First-principles data

MgGeN2 (magnesium germanium nitride) (#166), -1.5% biaxial strain in the (10-10) plane
functional: GGA-PBEsol
V/N: 9.3 Å³ per atom

Ti2RhCuAl2 (#187)
functional: GGA-PBEsol
V/N: 14.4 Å³ per atom

HfTiGe2O8 (#8)
functional: SevenNet-0+D3(BJ) (machine-learned potential)
V/N: 11.8 Å³ per atom

GaCl2I (#12), at 6 GPa
functional: r2SCAN+D3(BJ)
V/N: 25.6 Å³ per atom

Y8Si5C (I-4), -1.2% biaxial strain in the (001) plane
functional: HSE
V/N: 22.7 Å³ per atom

Cs2KMoF6 (#225)
functional: mBEEF
V/N: 20.2 Å³ per atom

Mg2Sb2SeS3I2 (#8)
functional: DFT-LDA
V/N: 24.1 Å³ per atom

MgZnSSe (#160), -1.5% biaxial strain in the (10-10) plane
functional: GGA-PBEsol
V/N: 22.1 Å³ per atom

InGaNBi (#156)
functional: r²SCAN
V/N: 23.6 Å³ per atom

KO2F2 (#12)
functional: AM05
remark: doubtful: it relaxed to a cell whose proportions differ from the given one's by over 8%
V/N: 19.1 Å³ per atom

ZrO2 (zirconia) (#137), +2% uniaxial strain along [100]
functional: GGA-PBEsol
V/N: 11.2 Å³ per atom
experiment: unstrained ZrO2 (P42/nmc): volume 11.13 Å³/atom (diffraction)

Ti4PtPd (#123)
functional: AM05
V/N: 15.5 Å³ per atom

NaSnGaF6 (#149)
functional: r²SCAN
V/N: 14.3 Å³ per atom

MgScMn2Al (#119)
functional: GGA-PBEsol
V/N: 16.5 Å³ per atom

NbW4RuC6 (P-6m2)
functional: revTPSS
V/N: 10.4 Å³ per atom

Rb2HfBr4I2 (C2/m), -1.2% uniaxial strain along [010]
functional: r²SCAN
V/N: 37.9 Å³ per atom

Cd2MnS3 (#186)
functional: HISS
remark: not the ground state
V/N: 24.3 Å³ per atom

MgAg2HfTe4 (#121)
functional: r²SCAN
V/N: 33.5 Å³ per atom

SnSi2Ge3 (#119), +1% uniaxial strain along [001]
functional: GFN1-xTB (tight binding)
V/N: 24.6 Å³ per atom

K2CuIrH6 (P-3m1)
functional: MACE-MPA-0+D3(BJ) (machine-learned potential)
V/N: 13.2 Å³ per atom

PbOsF6 (#148)
functional: r²SCAN
V/N: 16.1 Å³ per atom

K2S2O5 (#11), -2.25% biaxial strain in the (001) plane
functional: GGA-PBEsol
V/N: 17.5 Å³ per atom
experiment: unstrained K2S2O5 (P21/m): volume 17.50 Å³/atom (diffraction)

Na2SnGeTe4 (Fmm2)
functional: MACE-MPA-0 (machine-learned potential)
V/N: 38.9 Å³ per atom

NbIr (#63)
functional: MACE-MPA-0 (machine-learned potential)
V/N: 16.5 Å³ per atom
experiment: NbIr (P4/mmm): volume 15.68 Å³/atom (diffraction)